How well do first-principles methods describe monoclinic GdAl3(BO3)4 (C2)?

Volume
- expt.: 9.08 Å³/atom (diffraction)
- calculated, r²SCAN: 9.07 Å³/atom